DFT-r2SCAN gives CaCoGe3 (No. 107) a net spin moment of 0.0 Bohr magnetons per atom.
DFT-r2SCAN gives Cs2AgRhI6 (No. 225) a net spin moment of 0.0 Bohr magnetons per atom.
r2SCAN+rVV10 gives ClF2 (No. 1) a net spin moment of 0.0 Bohr magnetons per atom.
In experiments on NiCo2O4 (spinel, Fd-3m), the saturation moment per atom is 0.214 μB (0 K). DFT-r2SCAN gives NiCo2O4 (No. 74) a net spin moment of 0.0 Bohr magnetons per atom.
In experiments on NaFeO2 (R-3m), the saturation moment per atom is 1.25 μB (in a saturating field, pulsed-field magnetization to 25 T). r2SCAN+U gives NaFeO2 (No. 152) a net spin moment of 0.0 Bohr magnetons per atom.
HSEsol predicts that SrMgZnN2 (No. 164) has a net spin moment of 0.0 Bohr magnetons per atom.
r2SCAN+rVV10 gives BaHgF4 (No. 141) a net spin moment of 0.0 Bohr magnetons per atom.
DFT-PBE gives MgAgAs-type HoPdSb (remark: 4f moments left out) a net spin moment of 0.0 Bohr magnetons per atom.